First-principles data

| Formula | Symmetry | System | lab value | Functional | Formation enthalpy [eV per atom] |
|---|---|---|---|---|---|
| Ba2CrAmO6 | Fm-3m | - | - | r²SCAN+U | -2.89 |
| ScTm2As2 | #127 | - | - | DFT (PBE) | -1.17 |
| SnHf2O6 | #14 | - | - | r²SCANh | -3.14 |
| AcAlSi2 | P-3m1 | - | - | DFT (r2SCAN) | -0.49 |
| Co3V | #225 | - | - | DFT (r2SCAN) | -0.01 |
| Si7C | #121 | - | - | DFT (PBE) | 0.10 |
| Sn2Hf5Te3Se9 | #6 | - | - | DFT (r2SCAN) | -1.19 |
| Rh4Hf3Ge4 | #71 | - | - | DFT (r2SCAN) | -0.82 |
| Mo3Ta2B4 | #115 | spin-unpolarized | - | DFT (PBE) | -0.59 |
| PtGeI6 | #148 | - | - | r²SCAN+D4 | -0.19 |
| EuHO | #129 | - | - | r²SCAN+rVV10 | -1.86 |
| VSiF6 | #149 | - | - | r²SCAN+U | -3.27 |
| W5C4 | R-3m | - | - | DFT (r2SCAN) | -0.08 |
| W5In3LiO20 | #7 | - | - | DFT (r2SCAN) | -2.22 |
| YKTe2 | #166 | - | - | hybrid DFT (HSE06) | -1.62 |
| elpasolite UNaCs2Cl6 | - | - | formation enthalpy -2200 kJ/mol, or -2.28 eV/atom (298.15 K, solution calorimetry) | r²SCAN+rVV10 | -2.33 |